## rhombohedral FePt (R-3m, No. 166), without spin polarization
GGA-PBEsol results
V/N: 13 Å³/atom
experimental value: FePt (P4/mmm): volume = 13.70 Å³/atom (diffraction)

## θ-Al2Cu (I4/mcm, No. 140)
TPSS results
calculated band gap: 0.0 eV
experimental value: band gap = 0 eV (Al2Cu type, a metal, no gap)